DFT results

- triclinic BiSbSeTe$_{2}$ (No. 1), Pb incorporated on the Bi sublattice (next to 4 Se and 2 Te), 1 out of 6: r2SCAN+rVV10 calculated maximum bandgap in the neighbourhood of the Fermi energy 0.478 eV, calculated highest occupied to lowest unoccupied eigenvalue gap 0.000 eV
- rhombohedral AlGaO$_{3}$ (No. 155), Pb incorporated on the Ga sublattice, 1 out of 8: DFT (r2SCAN) calculated maximum bandgap in the neighbourhood of the Fermi energy 2.065 eV, calculated highest occupied to lowest unoccupied eigenvalue gap 0.261 eV; vs lab value: AlGaO3 (alloy, R-3c): band gap = 6.45 eV (film, XPS energy-loss onset)
- NaBiTeSe (P3m1), Pb substituting for Na (5-fold site), 1 in 8: hybrid DFT (HSE06) calculated maximum bandgap in the neighbourhood of the Fermi energy 1.116 eV, calculated highest occupied to lowest unoccupied eigenvalue gap 0.000 eV, net μ$_{spin}$ per cell 1 Bohr magnetons, max. atomic spin moment m$_{s}$ 0.114 Bohr magnetons
- 2H-aluminum phosphide: r2SCAN0 calculated maximum bandgap in the neighbourhood of the Fermi energy 3.722 eV, calculated highest occupied to lowest unoccupied eigenvalue gap 3.722 eV; vs lab value: AlP (F-43m): band gap = 2.45 eV (300 K)
- ZrNBr, C substituting for N in a sheet, 1 in 8: DFT (PBE) calculated maximum bandgap in the neighbourhood of the Fermi energy 1.605 eV, calculated highest occupied to lowest unoccupied eigenvalue gap 0.000 eV
- Y2ScGaN4 (R-3m): hybrid DFT (HSE06) calculated maximum bandgap in the neighbourhood of the Fermi energy 1.575 eV, calculated highest occupied to lowest unoccupied eigenvalue gap 1.575 eV
- hexagonal C$_{2}$SiZr (No. 186), Ta incorporated on the Zr sublattice, 1 out of 8: DFT (PBE) calculated maximum bandgap in the neighbourhood of the Fermi energy 0.452 eV, calculated highest occupied to lowest unoccupied eigenvalue gap 0.000 eV
- orthorhombic CO$_{4}$Si (No. 20), B incorporated on the C sublattice, 1 out of 4: DFT (PBEsol) calculated maximum bandgap in the neighbourhood of the Fermi energy 6.337 eV, calculated highest occupied to lowest unoccupied eigenvalue gap 0.000 eV
- baddeleyite-type NOTa, neutral O self-interstitial, 24-site supercell: HSE06@PBE calculated maximum bandgap in the neighbourhood of the Fermi energy 3.021 eV, calculated highest occupied to lowest unoccupied eigenvalue gap 3.021 eV; vs lab value: undoped NOTa (P21/c): band gap = 2.4 eV
- tetragonal Al$_{2}$AsP (No. 115), neutral P on the Al site, 32-site supercell: HSE03 calculated maximum bandgap in the neighbourhood of the Fermi energy 0.880 eV, calculated highest occupied to lowest unoccupied eigenvalue gap 0.273 eV
- trigonal CdMgSSe (No. 156), neutral Mg vacancy defect, 36-site supercell: HSE03 calculated maximum bandgap in the neighbourhood of the Fermi energy 2.150 eV, calculated highest occupied to lowest unoccupied eigenvalue gap 0.120 eV, max. atomic spin moment m$_{s}$ 0.201 Bohr magnetons
- trigonal aluminum antimonide (No. 156), neutral Al on the Sb site, 36-atom simulation cell, +1% equibiaxial strain parallel to (0001): PBE+D3 (remark: doubtful) calculated maximum bandgap in the neighbourhood of the Fermi energy 0.568 eV; vs lab value: undoped AlSb (zincblende, F-43m): band gap = 1.65 eV
- tetragonal cadmium thioaluminate (No. 141), P incorporated on the S sublattice, 1 out of 16: RPBE+D3 calculated maximum bandgap in the neighbourhood of the Fermi energy 2.022 eV, calculated highest occupied to lowest unoccupied eigenvalue gap 0.000 eV; vs lab value: undoped CdAl2S4 (tetragonal, I-4): band gap = 4.2 eV (approximate)
- MgZnTe2 (P3m1), neutral Zn vacancy (site 2 of 2), 32-atom cell: r2SCAN+rVV10 calculated maximum bandgap in the neighbourhood of the Fermi energy 1.762 eV, calculated highest occupied to lowest unoccupied eigenvalue gap 0.000 eV
- trigonal manganese selenide (No. 164), neutral Se vacancy defect, 36-site supercell: LAK calculated maximum bandgap in the neighbourhood of the Fermi energy 0.524 eV, calculated highest occupied to lowest unoccupied eigenvalue gap 0.524 eV; vs lab value: undoped MnSe (NaCl type, Fm-3m): band gap = 2.5 eV
- schafarzikite-type NiO$_{4}$Sb$_{2}$, neutral O self-interstitial, 28-site supercell: DFT (LDA) (remark: not the ground state) calculated maximum bandgap in the neighbourhood of the Fermi energy 0.320 eV, calculated highest occupied to lowest unoccupied eigenvalue gap 0.320 eV
- InGa3P4 (R3m), Se substituting for P (site 2 of 4), 1 in 16: DFT (PBE) calculated maximum bandgap in the neighbourhood of the Fermi energy 0.649 eV, calculated highest occupied to lowest unoccupied eigenvalue gap 0.000 eV
- trigonal Al$_{4}$S$_{2}$SeTe (No. 156), neutral S vacancy defect (site 2 of 2), 72-site supercell: r2SCAN+D3(BJ) calculated maximum bandgap in the neighbourhood of the Fermi energy 0.522 eV, calculated highest occupied to lowest unoccupied eigenvalue gap 0.522 eV
- cristobalite-type boron phosphate, Zn incorporated on the B sublattice, dopant: Zn, 12.5%: HSE06@PBE calculated maximum bandgap in the neighbourhood of the Fermi energy 7.760 eV, calculated highest occupied to lowest unoccupied eigenvalue gap 0.857 eV, net μ$_{spin}$ per cell 1 Bohr magnetons, max. atomic spin moment m$_{s}$ 0.131 Bohr magnetons
- rhombohedral CdF$_{6}$Li$_{2}$Zn (No. 146), Na incorporated on the Li sublattice (3-fold site), 1 out of 8: HSE06@PBE calculated maximum bandgap in the neighbourhood of the Fermi energy 6.205 eV, calculated highest occupied to lowest unoccupied eigenvalue gap 6.205 eV
- orthorhombic AlAs$_{3}$Ba$_{3}$ (No. 64): RPBE calculated maximum bandgap in the neighbourhood of the Fermi energy 0.795 eV, calculated highest occupied to lowest unoccupied eigenvalue gap 0.795 eV
- trigonal C$_{6}$Si$_{5}$Sn (No. 156): HSE06@PBE calculated maximum bandgap in the neighbourhood of the Fermi energy 1.608 eV, calculated highest occupied to lowest unoccupied eigenvalue gap 1.608 eV
- rhombohedral Ga$_{2}$InO$_{6}$Y (No. 146), neutral In on the Y site, 40-site supercell: HSE06@PBE calculated maximum bandgap in the neighbourhood of the Fermi energy 3.393 eV, calculated highest occupied to lowest unoccupied eigenvalue gap 3.393 eV
- orthorhombic Mg$_{2}$O$_{3}$Zn (No. 71), Cl incorporated on the O sublattice (site 1 of 2), 1 out of 15: PBEsol+D3(BJ) calculated maximum bandgap in the neighbourhood of the Fermi energy 2.618 eV, calculated highest occupied to lowest unoccupied eigenvalue gap 0.000 eV
- trigonal GaN$_{3}$Y$_{2}$ (No. 156), neutral Y self-interstitial, 24-site supercell: DFT (PBEsol) calculated maximum bandgap in the neighbourhood of the Fermi energy 0.271 eV, calculated highest occupied to lowest unoccupied eigenvalue gap 0.000 eV
- trigonal HgMgSe$_{2}$ (No. 156), Sb incorporated on the Se sublattice (next to 1 Hg and 3 Mg), dopant: Sb, 12.5%: PBE0 (remark: doubtful: the moment doesn't fit the electron count, so bands are partly filled on this k-mesh) calculated maximum bandgap in the neighbourhood of the Fermi energy 0.321 eV, calculated highest occupied to lowest unoccupied eigenvalue gap 0.000 eV, net μ$_{spin}$ per cell 0.745 Bohr magnetons, max. atomic spin moment m$_{s}$ 0.246 Bohr magnetons
- 2H-molybdenum disulfide (No. 194): revPBE calculated maximum bandgap in the neighbourhood of the Fermi energy 0.801 eV, calculated highest occupied to lowest unoccupied eigenvalue gap 0.801 eV
- orthorhombic AlN$_{4}$Sc$_{3}$ (No. 47), neutral N vacancy defect (site 3 of 3), +0.75% biaxial strain in the (100) plane (cubic {110}), 32-atom supercell: DFT (PBEsol) calculated maximum bandgap in the neighbourhood of the Fermi energy 0.355 eV, calculated highest occupied to lowest unoccupied eigenvalue gap 0.000 eV
- tetragonal tin disulfide (No. 122), neutral S vacancy defect, 30-site supercell: DFT (r2SCAN) calculated maximum bandgap in the neighbourhood of the Fermi energy 2.041 eV, calculated highest occupied to lowest unoccupied eigenvalue gap 2.041 eV; vs lab value: undoped SnS2 (2H, P-3m1): band gap = 2.2 eV (indirect)
- trigonal Mo$_{2}$SSe$_{3}$ (No. 156), neutral S vacancy defect, 24-site supercell: HSE06@PBE calculated maximum bandgap in the neighbourhood of the Fermi energy 0.500 eV, calculated highest occupied to lowest unoccupied eigenvalue gap 0.500 eV
- cubic strontium titanate: MS2 calculated maximum bandgap in the neighbourhood of the Fermi energy 2.243 eV, calculated highest occupied to lowest unoccupied eigenvalue gap 2.243 eV; vs lab value: band gap = 3.2 eV (298 K)
- trigonal GaIn$_{3}$SSe$_{3}$ (No. 156): PBE0 calculated maximum bandgap in the neighbourhood of the Fermi energy 1.827 eV, calculated highest occupied to lowest unoccupied eigenvalue gap 1.827 eV